We ran revTPSS on monoclinic potassium triborate in P2₁/c and found that its lattice constant a is 9.452 angstrom, its b-axis length is 6.698 angstrom, its c lattice constant is 21.286 angstrom and its crystallographic angle β is 93.98 degrees. When NaCl-type lithium iodide is calculated with r2SCAN0, the formation energy from the elements is -1.45 eV/atom. Measurements on it find a formation enthalpy of -1.4013 eV/atom (298.15 K). We ran rev-vdW-DF2 on diamond cubic tin (remark: without LO-TO splitting) and found that its highest optical phonon frequency at Γ is 175 cm^-1. Measurements on Sn (alpha (diamond cubic), Fd-3m) find a highest zone-centre phonon of 196.7 cm⁻¹ (film, 300 K, Raman mapping). We ran r2SCANh on iron pyrite (FeS₂) and found that its Debye temperature θD is 740 K. Measurements on it find a Debye temperature of 620 K (calorimetric, high-temperature value from specific heat). We ran revTPSS on CoP3 in Im-3 and found that its formation energy from the elements is -0.51 eV/atom. When it is measured, the formation enthalpy is -204.7 kJ/mol (298 K, relative to white phosphorus). When monoclinic antimony telluroiodide in C2/m is calculated with PBE+D3, the theoretical direct gap Eg^dir is 1.00 eV. We ran DFT-LDA on lillianite (Pb₃Bi₂S₆) and found that its V/N is 24.6 Å³ per atom. When Pb3Bi2S6 (Cmcm) is measured, the volume is 25.89 Å³/atom (diffraction). We ran vdW-DF2 on marcasite-type osmium diantimonide and found that its V/N is 24.4 Å³ per atom. In the lab, it shows a volume of 20.95 Å³/atom (diffraction).